With PET-OMAD-S+D3(BJ) (machine-learned potential), we obtain for a neutral Se vacancy (site 2 of 3) in ordered InSe0.75S0.25 (P3m1, No. 156) (32-atom cell, μ_i = μ_i(pure element)) a formation energy E_f of 2.26 eV.
With MACE-MPA-0 (machine-learned potential), we obtain for Pd12Th3Hf (P-3m1, No. 164) a bulk modulus K of 157 GPa.
Calculations on ZrSSe (P3m1, No. 156) with HSE06@PBE yield a computed minimum direct band gap of 2.278 eV.
With HSE06@PBE, we obtain for a neutral O vacancy (site 3 of 3) in ordered Sn0.75Ge0.25O2 (Cmmm, No. 65) (24-site supercell) a computed widest gap in the density of states around E_F of 1.896 eV and a computed E_LUMO − E_HOMO of 1.896 eV.
With r²SCAN, we obtain for InSc5N6 (C2/m, No. 12) a computed energy band gap of 0.93 eV.
Calculations on NiTiGeSi(100) (Pmn21, No. 31) (film 5.8 angstroms in thickness) with r²SCAN yield a mean distance to the closest neighbouring atom of 2.423 Å, a slab thickness between the outermost nuclei of 4.322 Å and a minimum interatomic distance of 2.285 Å.
Calculations on a 2D sheet of As2S3 with LDA yield a harmonic mean of the directional hole effective masses of 0.665 mₑ.
With PBEsol, we obtain for a neutral Sc vacancy in GaScMgO4 (R3m, No. 160) (28-atom cell, μ_i = μ_i(pure element)) a formation energy E_f of 13.68 eV.
Calculations on a 2D sheet of Zn2PI (R3m, No. 160) (1-layer) with SevenNet-l3i5+D3(BJ) (machine-learned potential) yield an energy of cleavage of 0.40 J/m².
With MACE-MPA-0+D3(BJ) (machine-learned potential), we obtain for a neutral In antisite on the Se site in In4TeSeS2 (P3m1, No. 156) (32-atom cell, μ_i = μ_i(pure element)) a formation energy E_f of 2.29 eV.
With LDA, we obtain for a substitutional Cd impurity at the Al site (next to 4 P) in ordered AlP0.75As0.25 (Amm2, No. 38) (biaxial ε_∥ = -1.2% on (001), doping level 1/16) a substitution energy E_sub of 1.88 eV.
Calculations on ordered Ba0.5Sr0.5O2 (Pmn21, No. 31) with PBEsol yield an E_form of -1.92 eV per atom.
With PBE0@PBE, we obtain for HgNa2O2(110) (I4/mmm, No. 139) (film 9.8 angstroms in thickness) a valence band maximum below the vacuum level of 6.52 eV.
Calculations on the (010) facet of sinoite (Si2N2O) (film 11.1 angstroms in thickness) with PBE yield a surface energy γ of 2.00 J/m².
Calculations on a neutral O vacancy in zinc-blende MgO (32-site supercell) with HSE06 yield a computed widest gap in the density of states around E_F of 3.153 eV and a computed E_LUMO − E_HOMO of 3.153 eV. In experiments on undoped MgO (phase not stated), the band gap is 7.8 eV (bulk value, approximate).
Calculations on NiCoFe2B2(110) (Fmm2, No. 42) (film 3.5 angstroms in thickness) with PET-OMat-S (machine-learned potential) yield a surface energy γ of 2.41 J/m².
Calculations on Mo substituting for W in TaW (Cmmm) (6.25% Mo) with LAK yield an electronic DOS in a window of about ±0.4 eV centered on the Fermi energy of 0.692 states/eV per atom.
Calculations on Cd substituting for Ga in GaF3 (R-3c) (1 in 8) with PBE yield a substitution energy E_sub of 4.72 eV.
With HSE06, we obtain for gamma-CuCl(110) (film 3.8 angstroms in thickness) a computed minimum direct band gap of 3.099 eV. In the lab, bulk CuCl (sphalerite, F-43m) shows a band gap of 3.4 eV (4.2 K, direct).
Calculations on a neutral Si antisite on the Sn site in ordered Si0.5Ge0.25Sn0.25 (P3m1, No. 156) (36-site supercell) with PBEsol yield an electronic DOS in a window of about ±0.4 eV centered on the Fermi energy of 0.085 states/eV per atom.
Calculations on ordered Cd0.6Hg0.4Se(100) (I-4m2, No. 119) (film 8.7 angstroms in thickness) with LDA yield an EA of 4.73 eV.
With HSE06, we obtain for antifluorite Li2S(110) (film 10.1 angstroms in thickness) a computed energy band gap of 4.44 eV.
With PBEsol, we obtain for LiNbO3-type TaLiO3(11-20) (film 7.7 angstroms in thickness) a mean distance to the closest neighbouring atom of 1.904 Å, a slab thickness between the outermost nuclei of 7.613 Å and a minimum interatomic distance of 1.794 Å.
With r²SCAN, we obtain for Ge substituting for Si (next to 4 Co) in Co2NiSi6 (P-3m1) (1 in 24) a substitution energy E_sub of 0.77 eV.
With PBE, we obtain for a neutral O vacancy (site 3 of 3) in Ta2O5 (Cmmm, No. 65) (28-site supercell) a computed widest gap in the density of states around E_F of 1.110 eV and a computed E_LUMO − E_HOMO of 1.110 eV. Experimentally, undoped Ta2O5 (phase not stated) has a band gap of 4.2 eV (300 K).
With optB88-vdW, we obtain for MoReP2I2 (Pmc21, No. 26) an electronic DOS in a window of about ±0.4 eV centered on the Fermi energy of 0.606 states/eV per atom.
With rVV10, we obtain for PbGeSe2 (Pmc21, No. 26) a mean atomic volume of 27.4 Å³/atom.
With PET-OMat-S (machine-learned potential), we obtain for the (11-20) surface of ZrTaC2 (R-3m) (9.6 Å film) a surface energy γ of 3.05 J/m².
With PBE, we obtain for HgSbS2Cl (Pnma, No. 62) a harmonic mean of the directional hole effective masses of 1.353 mₑ.
With PBE+D3, we obtain for a substitutional Si impurity at the N site in Al4AsN3 (P-43m, No. 215) (1 of 12 replaced) a computed E_LUMO − E_HOMO of 0.000 eV.
Calculations on monoclinic ZrLi2O3 with PBEsol yield an E_form of -2.83 eV per atom. Measurements on it find a formation enthalpy of -1762 kJ/mol (298 K, Kubaschewski's thermochemical tables).
With rigid-ion Morse (force field), we obtain for the (100) surface of SrCaTi2O6 (I-42m) (5.5 Å film) a surface energy γ of 1.34 J/m².